Calculated properties

Compound	Symmetry	System	Method	Remark	Highest Γ-point phonon frequency [cm^-1]	measured
AgAlO2	I-42d	-	DFT-PBEsol	without LO-TO splitting	811	AgAlO2 (3-layer polytype, R-3m): highest zone-centre phonon 711 cm⁻¹ (powder, Raman)
TaNbSb2	Pmm2	-	DFT-PBEsol	without LO-TO splitting	243	-
AlLa2Mg	Fm-3m	-	DFT-PBEsol	without LO-TO splitting	205	-
InIrZrMg	F-43m	(001) in-plane biaxial strain of +3%, no out-of-plane cell relaxation	DFT (r2SCAN)	without LO-TO splitting	271	-
BiTe2	C2/m	-	PET-OMAD-S+D3(BJ) (machine-learned potential)	without LO-TO splitting	171	-
PbCuAgSiTe4	I-4	-	DFT (r2SCAN)	without LO-TO splitting	333	-
H3OCl	R3m	-	rVV10	without LO-TO splitting	2842	-
Co2CuAl5	Pm	-	DFT-PBEsol	without LO-TO splitting	490	-